DFT results

hexagonal Ba3Al5 (P63/mmc, No. 194), Ge replacing Al (3-fold site), substitution level 1/20
functional: DFT (PBEsol)
density of states N(E) averaged over approximately E_F ± 0.4 eV: 0.473 states/eV per atom

tetragonal TiVO4 (I41md, No. 109)
functional: DFT (PBEsol)
density of states N(E) averaged over approximately E_F ± 0.4 eV: 0.333 states/eV per atom
near-E_F spin polarization: 79.46 %
shear modulus (VRH average): 101.1 GPa
aggregate Young's modulus Y (VRH): 262.5 GPa
stiffness matrix element C11: 435.8 GPa
stiffness matrix element C12: 66.86 GPa

MnNi5Se8 (I-4m2), Fe substituting for Ni (6-fold site), 1 in 10
functional: DFT (PBEsol)
remark: doubtful
a: 6.980 Å
unit-cell edge length c: 9.876 Å
average nearest-neighbor distance at the 6-coordinate dopant site: 2.350 Å
change in cell volume per atom: 0.929 %

rhombohedral RbTlI2 (R-3m, No. 166)
functional: HSE06 hybrid DFT
ΔE_f: -1.3 eV/atom

orthorhombic Ba2HgSbBi (Cmc21, No. 36)
functional: SG4
remark: doubtful: it includes the strain energy of another functional's geometry
ΔE_f: -0.8 eV/atom

Ca2CdSbBi (Cmc21), neutral Sb-on-Cd antisite, 30-atom cell
functional: r2SCAN meta-GGA
computed largest energy gap near the Fermi level: 0.361 eV
computed E_gap (HOMO-LUMO): 0.000 eV

hexagonal CsCoF3 (P63/mmc, No. 194)
functional: HSE06 hybrid DFT
volume: 19 Å³ per atom
expt.: CsCoF3 (R-3m): volume = 16.69 Å³/atom (diffraction)

tetragonal WV2O6 (P42/mnm, No. 136), N replacing O (site 2 of 2), x_N = 4.17%
functional: r2SCAN meta-GGA
density of states N(E) averaged over approximately E_F ± 0.4 eV: 0.330 states/eV per atom
near-E_F spin polarization: 99.11 %
cell spin magnetic moment: 15 μB
maximum local spin moment: 1.566 μB

hexagonal RbNiBr3 (P63/mmc, No. 194), (10-10) slab, 12.5 Å thick film
functional: optPBE-vdW
remark: not the ground state
ionization potential (IP): 5.1 eV

La2MnIr4As3 (C222), Sb substituting for As (4-fold site), 1 in 9
functional: PBEsol+DMFT
remark: not the ground state
maximum dynamically screened moment of a d shell in the paramagnetic state: 3.564 μB
maximum instantaneous local moment of a d shell: 3.720 μB

orthorhombic ordered Mg0.5Hg0.5S (Pmc21, No. 26), (010) slab, 21.0 Å thick film
functional: rSCAN
conduction band minimum below the vacuum level: 4.8 eV

melilite-type Ba2CuGe2O7
functional: r2SCAN+rVV10
maximum local spin moment: 0.695 μB

monoclinic Na2BiSbTe4 (P2/m, No. 10), Pb replacing Sb, substitution level 1/4
functional: HSE06 hybrid DFT
computed largest energy gap near the Fermi level: 1.374 eV
computed E_gap (HOMO-LUMO): 0.000 eV

trigonal Ta4Nb4CN3 (P3m1, No. 156), neutral vacant N site (site 1 of 3), 48-atom supercell
functional: r2SCAN meta-GGA
density of states N(E) averaged over approximately E_F ± 0.4 eV: 0.460 states/eV per atom

monoclinic HfZrCoSi2 (C2/m, No. 12)
functional: r2SCAN meta-GGA
a: 9.857 Å
unit-cell parameter b: 3.852 Å
unit-cell edge length c: 9.375 Å
volumetric mass density: 8.175 g/cm3
avg. NN distance r_NN: 2.452 Å
β (conventional cell): 118.6 °

orthorhombic Pt2B (Fddd, No. 70)
functional: HSE06 hybrid DFT
density of states N(E) averaged over approximately E_F ± 0.4 eV: 0.232 states/eV per atom